Simulation summary

compound  symmetry  case  theory  result  experimental value
KGd3S4F2  No. 164  -  an estimate of Ce³⁺'s light (PBEsol ΔSCF and a learned potential's force constants)  estimated Stokes shift of Ce³⁺ 0.41 eV; estimated width of each of Ce³⁺'s two emission bands at 300 K 250 meV  -
K3V2AsO8  No. 1  -  a learned potential, on a structure that the potential relaxed and DFT didn't  volume by a learned potential, on a structure that it relaxed and DFT didn't 16.09 Å³ per atom; formation energy by a learned potential, on a structure that it relaxed and DFT didn't -2.207 eV per atom; energy above rivals by a learned potential, on a structure that it relaxed and DFT didn't 45 meV per atom  -
Y3Ni2C4I  No. 38  -  a learned potential, on slabs that it relaxed and DFT didn't  mean surface energy of the equilibrium shape, from slabs that a learned potential relaxed and DFT didn't 0.66 J/m²; share of the equilibrium shape on its main form of face, from slabs that a learned potential relaxed and DFT didn't 66 %; flatness of the equilibrium shape, from slabs that a learned potential relaxed and DFT didn't 4.21; elongation of the equilibrium shape, from slabs that a learned potential relaxed and DFT didn't 1.13; sphericity of the equilibrium shape, from slabs that a learned potential relaxed and DFT didn't 0.66  -
Ba2AlNbO6  No. 225  -  r²SCAN  magnetic moment 0.0 μB per atom  -
YInSe2  No. 166  (0001) surface  HSE06, as a correction to r2SCAN+rVV10  ionisation energy by HSE06 3.84 eV; electron affinity by HSE06 at the most stable face 2.88 eV  -
Re2N  No. 194  spin-restricted  r²SCAN  formation energy -0.1 eV per atom  Re2N (phase not stated): formation enthalpy = 1 kcal/mol (298 K)
La2Y2NiBi3S  No. 160  -  r2SCAN+rVV10  volume 28 Å³ per atom  -
Y4TaN5  No. 79  -  r2SCAN+rVV10  elongation of the equilibrium shape 1; flatness of the equilibrium shape 1.06; share of the equilibrium shape on its main form of face 60 %; mean surface energy of the equilibrium shape 1.44 J/m²; formation energy of a 5 nm particle -1.678 eV per atom; sphericity of the equilibrium shape 0.84  -
Cu2ZnSiTeSe3  No. 8  -  HSE  calculated least direct gap 1.34 eV  -
Sm2MnRhO6  No. 14  (010) surface, on: anion  r2SCAN+U  adsorption energy of H on an anion -1.15 eV  -
PuB2O6  No. 15  -  r2SCAN+rVV10  formation energy -2.7 eV per atom  -
Zn3WN4  Pmn21  (010) surface  r²SCAN  adsorption energy of whole H2 in r2SCAN -0.11 eV  -